HLE16 run on MnZn₂O₃ (space group Cc) finished: calculated largest energy gap near the Fermi level = 2.699 eV, calculated energy gap between occupied and unoccupied states = 2.699 eV
sX-LDA run on PbSnS2 (space group P-1), neutral Pb vacancy, 32-atom cell (remark: doubtful: the cells may differ in a second way, such as a distortion that only some of them made, so their differences needn't come from the stated change) finished: calculated largest energy gap near the Fermi level = 0.390 eV, calculated energy gap between occupied and unoccupied states = 0.390 eV; vs measured: undoped PbSnS2 (Pnma): optical gap 1.05 eV
DD-RSH-CAM run on ordered In₀.₂₅Al₀.₇₅P₀.₇₅Sb₀.₂₅ (space group R3m), Zn_{Al} (next to 4 P), 1 out of 12 (remark: doubtful) finished: calculated largest energy gap near the Fermi level = 0.859 eV, total spin moment per cell = 0.000 μB, largest atomic spin magnetic moment = 0.000 μB
r²SCAN0 run on FeB₂O₄ (space group C2/c), Al_{Fe}, 1 out of 4 (remark: not the ground state) finished: calculated largest energy gap near the Fermi level = 3.243 eV, calculated energy gap between occupied and unoccupied states = 3.243 eV, total spin moment per cell = 11 μB, largest atomic spin magnetic moment = 3.429 μB
HISS run on Th₂S₂SeH₂, Ce_{Th} in a sheet, 25% Ce substitution finished: calculated largest energy gap near the Fermi level = 2.379 eV, calculated energy gap between occupied and unoccupied states = 2.379 eV
HSEsol run on Hf2ZrTiO8 (space group Pm), neutral Hf vacancy (site 1 of 2), 24-atom cell finished: calculated largest energy gap near the Fermi level = 1.317 eV, calculated energy gap between occupied and unoccupied states = 0.000 eV, total spin moment per cell = 4 μB, largest atomic spin magnetic moment = 0.808 μB
DFT-HSE06 run on ordered Ge₀.₈₇₅Si₀.₁₂₅ (space group P2₁/m), Sb_{Si}, 1 out of 4 finished: calculated largest energy gap near the Fermi level = 0.216 eV, calculated energy gap between occupied and unoccupied states = 0.000 eV
r²SCANh run on In₅AlAs₄Sb₂ (space group P1) finished: calculated largest energy gap near the Fermi level = 0.489 eV, calculated energy gap between occupied and unoccupied states = 0.489 eV
GW (G₀W₀@r²SCAN) run on ordered GeSe₀.₂₅Te₀.₇₅ (space group Cm), neutral Va_{Te} (site 1 of 3), simulation box of 32 atoms finished: calculated largest energy gap near the Fermi level = 0.363 eV, calculated energy gap between occupied and unoccupied states = 0.363 eV
B1WC run on Mg₂GaPN₄ (space group Pmn2₁) finished: calculated largest energy gap near the Fermi level = 3.933 eV, calculated energy gap between occupied and unoccupied states = 3.933 eV
DD-RSH-CAM run on BaCdOSe (space group P63mc), Cu substituting for Cd, 1 in 8 (remark: doubtful) finished: calculated largest energy gap near the Fermi level = 3.354 eV
PBE0-1/3 run on CsCaMnCl₆ (space group C2), I_{Cl} (site 1 of 3), 1 out of 18 (remark: doubtful) finished: calculated largest energy gap near the Fermi level = 3.062 eV
DD-RSH-CAM run on Cs₃As₂Cl₉ (space group P-3m1) finished: calculated largest energy gap near the Fermi level = 4.560 eV, calculated energy gap between occupied and unoccupied states = 4.560 eV
DD-r²SCANH run on LaBiO4 (space group P21/c) (remark: doubtful) finished: calculated largest energy gap near the Fermi level = 2.680 eV
DFT-r2SCAN run on ordered YSc₁.₅In₀.₅N₃ (space group Pm), Ga_{Sc} (site 1 of 3), 1 out of 6 finished: calculated largest energy gap near the Fermi level = 1.258 eV, calculated energy gap between occupied and unoccupied states = 1.258 eV
DFT-r2SCAN run on Bi2Sb2S3Se3, neutral S-on-Bi antisite (3-fold site) in a sheet, 30-atom cell (remark: doubtful) finished: calculated largest energy gap near the Fermi level = 0.643 eV
DFT-HSE06 run on BeCdZn₂S₄ (space group Cm), P_{S} (site 1 of 8), 1 out of 16 (remark: doubtful) finished: calculated largest energy gap near the Fermi level = 2.358 eV, total spin moment per cell = 0.000 μB, largest atomic spin magnetic moment = 0.000 μB
DFT-HSE06 run on SrSnO3 (space group Imma), Ag substituting for Sn, 12.5% Ag (remark: doubtful) finished: calculated largest energy gap near the Fermi level = 1.455 eV; vs measured: undoped SrSnO3 (Pnma): band gap 4.0 eV (approximate value)
CAM-B3LYP run on Ga₂Se₃ (space group I4₁md), neutral Va_{Se} (3-fold site), simulation box of 40 atoms finished: calculated largest energy gap near the Fermi level = 5.098 eV, calculated energy gap between occupied and unoccupied states = 5.098 eV; vs measured: undoped Ga2Se3 (β, Cc): band gap 2.04 eV (77 K, indirect, electroabsorption)
DFT-PBEsol run on ZnO (space group R3m), neutral Va_{O} (site 1 of 3), simulation box of 24 atoms finished: calculated largest energy gap near the Fermi level = 1.416 eV, calculated energy gap between occupied and unoccupied states = 1.416 eV; vs measured: undoped ZnO (phase not stated): band gap 3.2 eV (probably optical gap)
LC-ωPBE run on SeS₂ (space group P1), I_{S} (site 1 of 4), 6.25% I substitution finished: calculated largest energy gap near the Fermi level = 6.695 eV, calculated energy gap between occupied and unoccupied states = 6.695 eV, total spin moment per cell = 1 μB, largest atomic spin magnetic moment = 0.384 μB
DFT-HSE06 run on CaCr₂O₆ (space group C2/m) (remark: doubtful) finished: calculated largest energy gap near the Fermi level = 2.292 eV
HISS run on MoGe₅N₈ (space group Pmna), well-separated dopants (remark: doubtful) finished: calculated largest energy gap near the Fermi level = 1.558 eV
DFT-HSE06 run on ordered Mg₀.₂₅Zn₀.₇₅O (space group Pmc2₁), N_{O} (site 1 of 4), 12.5% N substitution (remark: doubtful) finished: calculated largest energy gap near the Fermi level = 0.338 eV; vs measured: Mg0.25Zn0.75O (alloy, P63mc): band gap 3.83 eV (film, optical absorption)
DFT (LDA) run on Ba₂CdS₃ (space group Pnma), Sc_{Ba} (10-fold site), 1 out of 16 finished: calculated largest energy gap near the Fermi level = 1.843 eV, calculated energy gap between occupied and unoccupied states = 0.000 eV
DFT-PBEsol run on CoSb₂O₃Br₂, atomically thin sheet finished: calculated largest energy gap near the Fermi level = 0.543 eV, calculated energy gap between occupied and unoccupied states = 0.543 eV
HSE06+D3(BJ) run on stibnite Sb₂S₃ (space group Pnma), Na_{Sb} (3-fold site), 1 out of 16 finished: calculated largest energy gap near the Fermi level = 1.479 eV, calculated energy gap between occupied and unoccupied states = 0.000 eV; vs measured: undoped Sb2S3 (antimonite, Pnma): band gap 1.7 eV
DD-r²SCANH run on BeZnSe2 (space group Pmc21), neutral Se vacancy (site 2 of 2), 32-atom cell finished: calculated largest energy gap near the Fermi level = 3.300 eV, calculated energy gap between occupied and unoccupied states = 3.300 eV
HISS+SOC run on rock salt PbSe finished: calculated largest energy gap near the Fermi level = 0.242 eV, calculated energy gap between occupied and unoccupied states = 0.242 eV; vs measured: band gap 0.28 eV (direct)
r²SCAN+D4 run on FrLiPo (space group P4/nmm), neutral Hᵢ, simulation box of 24 atoms finished: calculated largest energy gap near the Fermi level = 1.670 eV, calculated energy gap between occupied and unoccupied states = 0.000 eV
OFR2 run on Ba₂Rh₈SO₁₅ (space group R3m) finished: calculated largest energy gap near the Fermi level = 1.033 eV, calculated energy gap between occupied and unoccupied states = 0.000 eV
DFT-HSE06 run on Cs2Cd2OSe2 (space group C2/m), P substituting for Se, 1 in 8 finished: calculated largest energy gap near the Fermi level = 1.133 eV, calculated energy gap between occupied and unoccupied states = 0.946 eV, total spin moment per cell = 1 μB, largest atomic spin magnetic moment = 0.461 μB